Task: estimate the PBEsol result for ordered InAs<sub>0.6</sub>Sb<sub>0.4</sub> (R3m) (remark: without LO-TO splitting).
Answer: highest-frequency Γ mode without LO–TO splitting 208 cm-1

Q: What does mBEEF give for NbCo<sub>2</sub>Cu (Fm-3m)?
A: The volume per atom is 12 Å3/atom.

Task: estimate the r2SCAN-L result for Ge<sub>2</sub>PtSe<sub>3</sub>S<sub>3</sub> (Cm).
Answer: electron band mass 0.47 m₀

Task: estimate the HISS result for ordered Mg<sub>0.25</sub>Cd<sub>0.75</sub>S<sub>0.5</sub>Se<sub>0.5</sub> (R3m) (at a pressure of 3 GPa).
Answer: computed direct gap E<sub>g</sub>,dir 2.303 eV

Task: estimate the r2SCAN result for ordered CdS<sub>0.5</sub>Te<sub>0.5</sub> (Pmn2<sub>1</sub>) (at a pressure of 1 GPa).
Answer: volume per atom 29 Å3/atom

Task: estimate the PET-OMAD-S (machine-learned potential) result for AgCuZnSiS<sub>4</sub> (I-4) (remark: without LO-TO splitting).
Answer: highest-frequency Γ mode without LO–TO splitting 488 cm-1

When PbO2 (P42/mnm) is measured, the volume is 13.88 Å³/atom (diffraction).
Q: What does HISS+SOC give for pyrite-type lead(IV) oxide?
A: The volume per atom is 12 Å3/atom.

Task: estimate the PBEsol result for AuBr (I41/amd) (remark: without LO-TO splitting).
Answer: highest-frequency Γ mode without LO–TO splitting 243 cm-1

Q: What does MACE-MPA-0 (machine-learned potential) give for SnAlSe (P4/nmm) (remark: doubtful: the cell is unstable against strain in DFT)?
A: The c<sub>11</sub> is 56.99 GPa, the c<sub>12</sub> is 58.16 GPa, the c<sub>13</sub> is 27.19 GPa, the c<sub>33</sub> is 54.71 GPa and the c<sub>44</sub> is -6.81 GPa.

Q: What does HSE06 give for LaAuGa<sub>6</sub> (P4/mmm) (at a pressure of 5 GPa)?
A: The density of states within about 0.2 eV of the Fermi energy is 0.182 states/eV per atom.

Q: What does r2SCAN+D3(BJ) give for MgNbVO2F8 (Cm) (+3.6% uniaxial strain along [100]) (remark: without LO-TO splitting)?
A: The highest-frequency Γ mode without LO–TO splitting is 1121 cm-1.

Task: estimate the r2SCAN+D4 result for SrMgAg5 (I-4m2).
Answer: volume per atom 20 Å3/atom

Task: estimate the r2SCAN result for NbVBr<sub>6</sub> (I4/mmm).
Answer: frequency of the highest optical mode at Γ in the computed cell 225.9 cm-1 and maximum local spin moment 2.561 μ_B

Task: estimate the HSE06 result for SrPt<sub>3</sub>Ga<sub>4</sub> (P4/mmm).
Answer: c<sub>33</sub> 135.6 GPa, c<sub>44</sub> 22.05 GPa, VRH Poisson's ratio 0.416, speed of sound (longitudinal, polycrystalline) 3.448 km s⁻¹, aggregate shear-wave velocity V<sub>S</sub> 1.310 km s⁻¹ and θ<sub>D</sub> from the mean sound velocity 165.2 K

Task: estimate the HSEsol result for CuV2O6 (P-1).
Answer: magnetic moment per atom 0.1 μ_B/atom

Task: estimate the MACE-MPA-0 (machine-learned potential) result for W<sub>2</sub>GaC (R3m) (using the V<sub>2</sub>GaC cell parameters).
Answer: softest optical mode frequency at q = 0 (negative if unstable) 138.3 cm-1

Task: estimate the HSE06 result for TaW<sub>2</sub>B<sub>6</sub> (R-3m).
Answer: bulk modulus B<sub>0</sub> 330 GPa

Task: estimate the HISS result for Cd2Zn3SSe4 (R3m) (-1.5% biaxial strain in the (11-20) plane).
Answer: computed bandgap energy 2.3 eV

Q: What does r2SCAN give for ordered CuIn<sub>0.5</sub>Ga<sub>0.5</sub>SeTe (C2) (under biaxial strain of +3% in the (001) plane, other dimensions fixed)?
A: The softest optical mode frequency at q = 0 (negative if unstable) is 50.76 cm-1.

Task: estimate the r2SCAN result for SrLa2HfO6 (R3).
Answer: static k value 19

Task: estimate the r2SCAN result for Ga<sub>7</sub>P<sub>5</sub>As<sub>2</sub> (R3m) (using the Al<sub>7</sub>P<sub>5</sub>As<sub>2</sub> cell parameters) (remark: without LO-TO splitting).
Answer: highest-frequency Γ mode without LO–TO splitting 382 cm-1

Task: estimate the HSE06 result for Pb<sub>3</sub>SnSe<sub>4</sub> (P4/mmm).
Answer: softest optical mode frequency at q = 0 (negative if unstable) -63.44 cm-1

Q: What does HISS give for W<sub>2</sub>TiSiC<sub>4</sub> (P3m1) (+1% biaxial strain parallel to (0001))?
A: The density of states within about 0.2 eV of the Fermi energy is 0.357 states/eV per atom, the strain energy per atom is 2.905 meV atom⁻¹ and the average in-plane stress (tensile positive) is 3.859 GPa.

Q: What does PBEsol+DMFT give for MoPt<sub>2</sub>Se<sub>4</sub>Te<sub>2</sub> (C2/m)?
A: The maximum dynamically screened moment of a d shell in the paramagnetic state is 2.293 μ_B and the largest instantaneous d-shell magnetic moment is 2.720 μ_B.